DFT results

PET-OMAD-S (machine-learned potential) predicts that LaH2Cl (P6/mmm) has a lowest optical phonon at the zone centre (negative if imaginary) of -48.57 cm⁻¹.

SevenNet-0+D3(BJ) (machine-learned potential) gives KLaZr2O6 (P4/mmm) a lowest optical phonon at the zone centre (negative if imaginary) of -76.92 cm⁻¹.

GGA-PBE predicts that In2AsSb (P3m1) has a lowest optical phonon at the zone centre (negative if imaginary) of 34.72 cm⁻¹.

MACE-MPA-0 (machine-learned potential) gives Pb4Al2TaNbO12 (I4/mmm) a lowest optical phonon at the zone centre (negative if imaginary) of -66.67 cm⁻¹.

GGA-PBE predicts that GeSi5N8 (I-4) has a lowest optical phonon at the zone centre (negative if imaginary) of 219.7 cm⁻¹.

GGA-PBE gives In3ScAl2N6 (P31m) (uniaxially strained by -2.4% along [11-20]) a lowest optical phonon at the zone centre (negative if imaginary) of 127.1 cm⁻¹.

GGA-PBE predicts that GaAl2PAs2 (P3m1) (-0.75% uniaxial strain along [0001]) has a lowest optical phonon at the zone centre (negative if imaginary) of 62.82 cm⁻¹.

GGA-PBEsol predicts that GaAl3N4 (P3m1) (-1.5% equibiaxial strain in (0001), other strain components zero) has a lowest optical phonon at the zone centre (negative if imaginary) of 127.3 cm⁻¹ and a mean electronic relative permittivity of 4.772.

PET-OMAD-S (machine-learned potential) predicts that TiPtSi2 (Pmn21) has a lowest optical phonon at the zone centre (negative if imaginary) of 100.4 cm⁻¹.

r²SCAN predicts that HfN (P63/mmc) (+3.6% uniaxial strain along [0001], other dimensions held) has a lowest optical phonon at the zone centre (negative if imaginary) of 114.1 cm⁻¹.

In the lab, Cs2ThF6 (phase not stated) shows a refractive index of 1.506 (at 589 nm, greatest principal value). r²SCAN predicts that Cs2ThF6 (P-62m) has a lowest optical phonon at the zone centre (negative if imaginary) of 41.56 cm⁻¹, a mean electronic relative permittivity of 2.413, a long-wavelength refractive index (mean over directions) of 1.554 and a birefringence (extraordinary less ordinary index) of 0.024.

Stillinger-Weber (force field) gives Cd4Hg2S3Se3 (P3m1) a lowest optical phonon at the zone centre (negative if imaginary) of 31.45 cm⁻¹.

PET-OMat-S+D3(BJ) (machine-learned potential) gives 1T-SnSe2 (P-3m1) (+1.5% uniaxial strain along [11-20]) a lowest optical phonon at the zone centre (negative if imaginary) of 124.7 cm⁻¹.

GGA-PBEsol gives CdHgPBr (Pmm2) a lowest optical phonon at the zone centre (negative if imaginary) of 50.26 cm⁻¹.

MACE-MPA-0 (machine-learned potential) gives a sheet of B2PN (isotropic in-plane strain of -1.5%) (remark: doubtful: it relaxed to a cell whose proportions differ from the given one's by over 8%) a lowest optical phonon at the zone centre (negative if imaginary) of -87.64 cm⁻¹.

GGA-PBE predicts that CdZnSn2O6 (R3) has a lowest optical phonon at the zone centre (negative if imaginary) of 98.97 cm⁻¹.

rigid-ion Morse (force field) gives SnGeSiO6 (P2) a lowest optical phonon at the zone centre (negative if imaginary) of -38.64 cm⁻¹.

GGA-PBEsol predicts that scandium sesquioxide (R-3c) (-3% strain along [1-100], no Poisson relaxation) has a lowest optical phonon at the zone centre (negative if imaginary) of 210.1 cm⁻¹.

MACE-MPA-0 (machine-learned potential) gives MnCrAl2 (Fm-3m) (on the lattice of MnCrGa2) a lowest optical phonon at the zone centre (negative if imaginary) of 130.1 cm⁻¹.

MACE-MPA-0 (machine-learned potential) predicts that Pb3ZrHf2O9 (Pm) has a lowest optical phonon at the zone centre (negative if imaginary) of -39.73 cm⁻¹.

rVV10 predicts that Al2TeSe (R3m) has a lowest optical phonon at the zone centre (negative if imaginary) of 55.67 cm⁻¹.

SevenNet-l3i5 (machine-learned potential) predicts that LaScNb2O8 (C2) has a lowest optical phonon at the zone centre (negative if imaginary) of 91.09 cm⁻¹.

EAM (force field) predicts that Ni9Pt2Co (P4/mmm) has a lowest optical phonon at the zone centre (negative if imaginary) of 79.16 cm⁻¹.

SevenNet-l3i5 (machine-learned potential) predicts that elemental gallium-I has a lowest optical phonon at the zone centre (negative if imaginary) of 49.15 cm⁻¹.

PET-OMAD-S+D3(BJ) (machine-learned potential) gives In2SeS (R3m) ((0001) plane strained biaxially by +0.75%) a lowest optical phonon at the zone centre (negative if imaginary) of 50.26 cm⁻¹.

GFN1-xTB (tight binding) predicts that Ni4GeSi3 (Pm) (remark: doubtful: it relaxed to a cell whose proportions differ from the given one's by over 8%) has a lowest optical phonon at the zone centre (negative if imaginary) of 77.19 cm⁻¹.

PBE+D3(BJ) gives WMoS4 (Pm) (+2.25% equibiaxial strain in (001), other strain components zero) a lowest optical phonon at the zone centre (negative if imaginary) of 141.4 cm⁻¹, a mean electronic relative permittivity of 12.61 and a long-wavelength refractive index (mean over directions) of 3.550.

GGA-PBE gives Li4Cl3Br (Cmmm) (-3% strain along [100], no Poisson relaxation) a lowest optical phonon at the zone centre (negative if imaginary) of 92.55 cm⁻¹.

MACE-MPA-0 (machine-learned potential) gives Cs2CuInBr6 (I4/mmm) a lowest optical phonon at the zone centre (negative if imaginary) of -30.04 cm⁻¹.

GGA-PBE predicts that lanthanum platinum bismuthide (F-43m) (constrained to the LuPtBi lattice) has a lowest optical phonon at the zone centre (negative if imaginary) of 115.0 cm⁻¹.

Measurements on unstrained SiC (4-layer polytype, P63mc) find an electronic permittivity of 6.78 (along c, fit to measured refractive indices). GGA-PBEsol gives 4H-SiC (P63mc) (-0.5% uniaxial strain along [0001]) a lowest optical phonon at the zone centre (negative if imaginary) of 188.6 cm⁻¹ and a mean electronic relative permittivity of 7.168.

GGA-PBE predicts that Pt2Al3 (P-3m1) has a lowest optical phonon at the zone centre (negative if imaginary) of 103.9 cm⁻¹.